Simulation summary

Measurements on Li2CoCl4 (Cmmm) find a saturation moment per atom of 0.34 μB (powder, in a saturating field, 2.5 K, SQUID magnetisation at 70 kOe). With LDA, we obtain for Li2CoCl4 (lithium cobalt chloride) (Cmmm, no. 65) a net magnetization of 0.43 μ_B/atom.
Calculations on Pr2NiTiO6 (Fm-3m) (at 8 GPa) with RPBE+U yield a net magnetization of 0.60 μ_B/atom.
Calculations on FePO4 (ferric phosphate) (Cmcm, no. 63) (+2% biaxial strain in (001), no Poisson relaxation) with PBEsol yield a net magnetization of 0.80 μ_B/atom.
Calculations on intermetallic Fe5Co4Pd (P4/mmm, no. 123) with PBEsol yield a net magnetization of 2.10 μ_B/atom.
With PBEsol, we obtain for LiCrS2 (lithium chromium sulfide) (C2/m, no. 12) (+0.8% equibiaxial strain in (001)) a net magnetization of 0.00 μ_B/atom.
Experiment gives Ni (Fm-3m) at ambient pressure a saturation moment per atom of 0.606 μB (extrapolated to 0 K). Calculations on Ni (nickel) (Fd-3m, no. 227) (at a pressure of 4.5 GPa) with WC yield a net magnetization of 0.40 μ_B/atom.
Calculations on SrRuS3 (strontium ruthenium sulfide) (Pm-3m, no. 221) with MS2 yield a net magnetization of 0.49 μ_B/atom.
Calculations on CuFeV4O12 (copper iron vanadium oxide) (P-1, no. 2) (uniaxial strain ∥ [100]: -0.5%) with LDA yield a net magnetization of 0.28 μ_B/atom.
Calculations on rutile-type nickel(II) fluoride (+1.2% equibiaxial strain in (001)) with PBE+U yield a net magnetization of 0.00 μ_B/atom.
With RPBE, we obtain for C14 Laves phase TaCo2 (ferromagnetically ordered) a net magnetization of 0.19 μ_B/atom.
Calculations on KGdSeTe (R3m) with PBE yield a net magnetization of 1.75 μ_B/atom.
With PW91, we obtain for infinite-layer CaCoO2 (P4/mmm, no. 123) (+2% axial strain along [100] at fixed cross-section) a net magnetization of 0.50 μ_B/atom.